Simulation summary

LDA+SOC gives NaLiTa$_{2}$S$_{4}$ (P$\bar{3}$m1, trigonal) ((0001) plane strained biaxially by -1.5%) a computed band gap of 0.59 eV.
r2SCAN gives Ba$_{3}$CoO$_{6}$ (C2/m, monoclinic) (in the Ba$_{3}$IrO$_{6}$ lattice) a total magnetic moment per atom of 0.30 Bohr magnetons per atom.
rVV10 predicts that Ti$_{2}$SiAsTe$_{2}$ (P$\bar{4}$m2, tetragonal) has a lowest zone-centre optic mode frequency (negative when imaginary) of 65.24 cm⁻¹.
optPBE-vdW predicts that HfFeNiSi$_{2}$ (I$\bar{4}$m2, tetragonal) has an E$_{f}$ of -0.61 eV/atom.
LAK predicts that ZrIrZnIn (F$\bar{4}$3m, cubic) (+2% axial strain along [110] at fixed cross-section) has a computed band gap of 0.00 eV.
HSE06 predicts that MgZnSe$_{2}$ (R3m, rhombohedral) ((0001) plane strained biaxially by +1.5%) has a computed smallest direct gap of 2.583 eV.
PBEsol predicts that ZrSb$_{2}$ (P4/nmm, tetragonal) has a phonon contribution to the basal-plane electrical resistivity at 300 K of 26.54 uOhm cm, a phonon resistivity ρ$_{ph}$ parallel to c at T = 300 K of 129.0 uOhm cm, a total EPC strength λ of 0.546 and a 300 K electron mean free path of 5.968 nm.
HSE06 predicts that alpha-PbO2-type SnO2 (Pbcn) (+3.6% shear strain between [010] and [100]) has a computed smallest direct gap of 3.154 eV. Measurements on SnO2 (Pbcn) find a band gap of 3.74 eV (film, optical transmission).
PET-MAD-S 1.6+D3(BJ) (machine-learned potential) gives Sb4S3SeTe2 (R3m) (+3.6% shear strain between [11-20] and [1-100]) an E$_{strained}$ − E$_{unstrained}$ of 3.002 meV atom⁻¹ and a stress in shear of 0.953 GPa.
LDA gives CdSc3O (Pm-3m) a N(E) within ~0.2 eV of E$_{F}$ of 0.458 states/eV per atom.
PBEsol gives In$_{5}$GaAs$_{3}$Sb$_{3}$ (P3m1, trigonal) a V/N of 30.4 Å³ per atom.
WC predicts that La$_{2}$CoNi$_{5}$Cu$_{4}$ (Cmmm, orthorhombic) has a total magnetic moment per atom of 0.14 Bohr magnetons per atom.
DD-r2SCANH predicts that KIrS$_{2}$ (P$\bar{3}$m1, trigonal) has a computed band gap of 2.45 eV.
LDA predicts that ZrAuGa (F$\bar{4}$3m, cubic) has a single-crystal elastic constant C44 of 70.51 GPa, a Poisson's ratio (Voigt–Reuss–Hill average) of 0.325, a longitudinal wave velocity of the polycrystalline aggregate of 4.630 km s⁻¹, a v$_{t}$ (polycrystal) of 2.358 km s⁻¹ and a Debye temperature from elastic constants of 291.7 K.
r2SCAN predicts that BAl$_{2}$N$_{3}$ (Cc, monoclinic) ((100) plane strained biaxially by -1%) has a longest N–neighbour distance in the first coordination sphere of 1.909 angstrom and a perpendicular strain ε$_{⊥}$ along the (100) normal of 0.332 %.
r2SCAN predicts that Mg$_{2}$Si (Fm$\bar{3}$m, cubic) (under uniaxial strain of +1% in the [111] direction) (remark: without LO-TO splitting) has a highest phonon wavenumber at q = 0 (without LO–TO splitting) of 287 cm⁻¹. In the lab, unstrained Mg2Si (Fm-3m) shows a highest zone-centre phonon of 266.9 cm⁻¹ (300 K, infrared-active TO mode).